DFT results

compound & symmetry & system & method & remark & result & expt. \\
\hline
Mo2S2SeTe & Cm & - & r2SCAN+D3(BJ) & - & enthalpy of formation -0.77 eV atom⁻¹ & - \\
SnPtTe4 & P2/m & - & r²SCAN & - & density of electronic states g(E) within roughly 0.2 eV on either side of the Fermi level 0.415 states/eV per atom & - \\
Ti$_2$W$_3$C$_2$N$_3$ & P$\bar{6}$m2 & - & MACE-MPA-0 (machine-learned potential) & without LO-TO splitting & highest-frequency Γ mode without LO–TO splitting 498 cm-1 & - \\
Ti$_2$WC$_2$Si & P6$_3$mc & - & PET-OMAD-S (machine-learned potential) & - & enthalpy of formation -0.69 eV atom⁻¹ & - \\
magnesium aluminum telluride (MgAl$_2$Te$_4$) & I$\bar{4}$ & - & GGA-PBEsol & without LO-TO splitting & highest-frequency Γ mode without LO–TO splitting 328 cm-1 & - \\
potassium lithium arsenide (K$_2$LiAs) & R3m & keeping the K$_2$LiP lattice & HSEsol & - & calculated direct gap E$_g$,dir 0.753 eV & - \\
ordered GaP$_{0.8}$As$_{0.2}$ & Imm2 & - & PET-OMat-S+D3(BJ) (machine-learned potential) & - & bulk modulus 78 GPa & - \\
ordered Nb$_{0.5}$Ta$_{0.5}$Ru$_2$ & Amm2 & - & SevenNet-l3i5 (machine-learned potential) & - & maximum phonon frequency at Γ (simulation cell) 209.6 cm-1 & - \\
Cd$_3$ZnSe$_3$Te & Cm & at a pressure of 3 GPa & r2SCAN0 & - & calculated energy band gap 2.39 eV & - \\
B$_3$N$_2$P & Imm2 & (100) plane strained biaxially by -0.5% & r²SCAN & - & lowest zone-centre optic mode frequency (negative when imaginary) 384.1 cm-1; lattice thermal conductivity (κ$_{xx}$ + κ$_{yy}$ + κ$_{zz}$)/3 at 300 K 165.7 W m⁻¹ K⁻¹; average κ$_L$ at 300 K (isotopically pure) 187.1 W m⁻¹ K⁻¹ & - \\
MgZr3 & I4/mmm & +1.5% biaxial strain in the (001) plane, other dimensions held & HSE & - & lowest zone-centre optic mode frequency (negative when imaginary) 59.58 cm-1 & - \\
Nb$_5$WC$_3$N$_3$ & P3m1 & - & GGA-PBEsol & - & elastic constant C$_{33}$ 673.9 GPa; elastic constant C$_{44}$ 158.6 GPa; ν$_{VRH}$ 0.262; isotropic aggregate V$_P$ 7.884 km/s; aggregate shear-wave velocity V$_S$ 4.480 km/s; Debye temperature derived from elastic moduli 676.0 K & - \\
BP & R$\bar{3}$m & - & GGA-PBEsol & without LO-TO splitting & highest-frequency Γ mode without LO–TO splitting 845 cm-1 & BP (zinc blende, F-43m): highest zone-centre phonon 794 cm⁻¹ (300 K, Raman scattering) \\
Au-Ni-Ga compound Au$_2$NiGa & P4/mmm & keeping the Ir$_2$NiGa lattice & WC & - & density of electronic states g(E) within roughly 0.2 eV on either side of the Fermi level 0.358 states/eV per atom; average v$_F$ 5.889 10⁵ m/s; maximum local spin moment 0.000 Bohr magnetons & - \\
copper germanide (Cu$_7$Ge) & Fm$\bar{3}$m & [110]–[001] shear strain: +2.25% & r²SCAN & - & ρ(300 K) 6.4 uOhm cm & - \\
Ta-Ag-Al compound Ta$_2$AgAl$_5$ & P4/mmm & - & BEEF-vdW & - & calculated energy band gap 0.00 eV & - \\
3R-CuInO$_2$ & - & [0001]–[1$\bar{1}$00] shear strain: +1.2% & SevenNet-0 (machine-learned potential) & - & lowest zone-centre optic mode frequency (negative when imaginary) 109.8 cm-1 & - \\
rhombohedral CoIrF6 & R-3 & at a pressure of 3 GPa & PBEsol+SOC & - & maximum local spin moment 2.713 Bohr magnetons; highest atom-resolved orbital moment m$_L$ in absolute value 0.221 Bohr magnetons & - \\
zinc telluride (ZnTe) & - & [001]–[110] shear strain: +4.5% & r²SCAN & - & ΔE vs. the undeformed cell 6.082 meV/atom; τ 1.516 GPa & - \\
HfTaV2Ge2 & P4mm & - & GGA-PBEsol & - & density of electronic states g(E) within roughly 0.2 eV on either side of the Fermi level 0.405 states/eV per atom; G$_H$ 64.02 GPa; Hill-averaged Young's modulus 172.4 GPa; elastic constant C$_{11}$ 232.4 GPa; elastic constant C$_{12}$ 213.3 GPa; elastic constant C$_{13}$ 109.4 GPa & - \\
BaSr2Y4O9 & R3 & - & DD-RSH-CAM & - & calculated energy band gap 6.57 eV & - \\
TiSi$_3$C$_4$ & P3m1 & - & AM05 & - & calculated energy band gap 0.97 eV & - \\
palladium antimonide (PdSb$_2$) & Pnnm & - & GGA-PBEsol & - & density of electronic states g(E) within roughly 0.2 eV on either side of the Fermi level 0.420 states/eV per atom; G$_H$ 30.84 GPa; Hill-averaged Young's modulus 83.70 GPa; isotropically averaged Drude plasma energy 4.628 eV; product of resistivity and electron mean free path, averaged over directions 15.79 10⁻¹⁶ Ω m²; ν$_{VRH}$ 0.357 & - \\
cesium sodium phosphide (CsNa$_2$P) & R3m & - & MACE-MPA-0 (machine-learned potential) & - & G$_H$ 10.53 GPa; Hill-averaged Young's modulus 26.11 GPa; elastic constant C$_{11}$ 43.97 GPa; elastic constant C$_{12}$ 9.57 GPa; elastic constant C$_{13}$ 4.16 GPa; elastic constant C$_{33}$ 30.23 GPa & - \\
Pd-Ni-Ag-Sn compound PdNiAgSn & I$\bar{4}$m2 & - & SevenNet-0 (machine-learned potential) & doubtful: it relaxed to a cell whose proportions differ from the given one's by over 8% & cell volume per atom 16.1 Å3/atom & - \\
Co-Al compound CoAl$_4$ & I4/mmm & - & HSE & doubtful: it includes the strain energy of another functional's geometry & enthalpy of formation -0.16 eV atom⁻¹ & CoAl4 (γ): formation enthalpy -161 kJ/mol \\
ordered Sn$_{0.5}$Si$_{0.125}$Ge$_{0.375}$ & Cm & - & GGA-PBEsol & - & calculated energy band gap 0.00 eV & - \\
ordered Ga$_{0.25}$Al$_{0.75}$N & P3m1 & at a pressure of 5 GPa & vdW-DF3-opt2 & - & cell volume per atom 10.6 Å3/atom & - \\
IrAgCu2Al4 & Cmm2 & - & HSE & - & density of electronic states g(E) within roughly 0.2 eV on either side of the Fermi level 0.240 states/eV per atom & - \\
cesium sodium zinc phosphide (CsNaZn$_2$P$_2$) & P4mm & - & GGA-PBEsol & - & enthalpy of formation -0.39 eV atom⁻¹ & - \\
Ba2Sr2ZnCd & Amm2 & - & r²SCAN & - & density of electronic states g(E) within roughly 0.4 eV on either side of the Fermi level 0.896 states/eV per atom; maximum phonon frequency at Γ (simulation cell) 106.0 cm-1; mixing energy relative to Ba$_4$ZnCd and Sr$_4$ZnCd in the Cmmm structure 2.847 meV/atom & - \\
Nb-Rh compound NbRh$_5$ & Cmmm & (001) plane strained biaxially by +2.4% & r2SCAN+SOC & - & cell volume per atom 14.6 Å3/atom & - \\